Calculated properties

[r2SCAN+rVV10] monoclinic YO2H: magnetic moment = 0.00 μB/atom
[our DFT code (r2SCAN)] ZnTe:As (N_As = 10^19.3 cm⁻³, T_growth = 500 °C, anion share = 0) (remark: in holes, at the solubility limit): log10 doping limit (cm⁻³) = 19.61
[r2SCAN meta-GGA] trigonal Pt3PdBa4 (P-3m1): average volume per atom = 30.6 Å³ per atom
[GGA-PBEsol] C-terminated 3C-SiC(111) with 1/3 ML each of CN, F and P (remark: counted from the hydrogen-terminated face): induced surface stress = -4.55 N/m
[VASP (PBEsol with hybrid band edges)] crystal of BAs with beryllium doping of 10^16.3 per cm³, thermally annealed at 900 °C following 900 °C growth at anion share 0.15 under hydrogen at 10^−3 bar: log10 of the hole concentration in cm⁻³ = 16.29, thermodynamic supersaturation = -1.13 eV
[GGA-PBE] (001) orthorhombic AuLa2 surface (Pnma): surface formation energy = 0.77 J/m2
[r2SCAN+rVV10] cubic Pd3ScB (Pm-3m): ΔHf = -0.53 eV/atom
[r2SCAN meta-GGA] Si: silicon with 1 C and 4 O added, structure 916df4: E − E_initial = -0.35 eV
[r2SCAN meta-GGA] (101) orthorhombic IrB3S3 surface (Cmc2_1) (remark: may be polar): surface formation energy = 1.21 J/m2
[r2SCAN, with faces that PET-OMat relaxed and DFT didn't] tetragonal ZrBaN2 (P4/nmm): energy of formation for a particle size of 5 nm, from surface slabs optimised solely by an ML potential = -1.415 eV/atom
[r2SCAN meta-GGA] tetragonal Cu2NpGe2 (I4/mmm): largest site-resolved magnetic moment = 3.76 μB, saturation magnetization = 0.00 T, absolute value of the spin polarization at EF = 0.0 %, energy change from FM to the most stable non-FM ordering = -149 meV per magnetic atom; vs observed: ordered moment 1.2 μB (ThCr2Si2 type, for Np)
[r2SCAN meta-GGA] LiH (Fm-3m): average volume per atom = 8.0 Å³ per atom; vs observed: volume 8.16 Å³/atom (diffraction)
[r2SCAN+rVV10] CsCl-type AlIr: average volume per atom = 13.3 Å³ per atom
[r2SCAN+rVV10] FeAsP3 (C2/c): average volume per atom = 14.8 Å³ per atom
[r2SCAN meta-GGA] orthorhombic In4Ni (Cmmm): average volume per atom = 22.2 Å³ per atom
[r2SCAN meta-GGA] NpGeAs (P21/m): ΔHf = -0.78 eV/atom
[vdW-DF-cx] Cs2SnO2 (P21/m), (001) surface: IP = 2.17 eV
[r2SCAN meta-GGA] (0001) hexagonal PdAcGe surface (P-6m2): surface formation energy = 1.27 J/m2
[r2SCAN meta-GGA] enargite-type Cu3PS4: average volume per atom = 17.1 Å³ per atom; vs observed: volume 17.52 Å³/atom (diffraction)
[effective-mass theory with HSE06 parameters and dopant level] 1×10¹³ cm⁻³ Si-doped GaAs with −0.31% lattice strain: binding energy = 26.4 meV, rms radial extent = 3.72 nm
[r2SCAN+rVV10] Ba2ScAgSi2 (P-4m2): computed band gap = 0.00 eV
[vdW-DF-cx] rhombohedral SnGeO3 (R-3): ΔHf = -1.62 eV/atom
[VASP (PBEsol, Makov-Payne)] threefold vacancy beside Sr in HfO2, 4 nm on 3 nm of SiO2: binding energy E_bind = 1.79 eV, program/erase window = 3.16 V, base-10 logarithm of the retention time t_ret in s = 4.26, base-10 logarithm of the erase time t_erase in s = -3.08
[HSE06 hybrid DFT] hexagonal CsAs4O6I (P6/mmm): computed band gap = 3.60 eV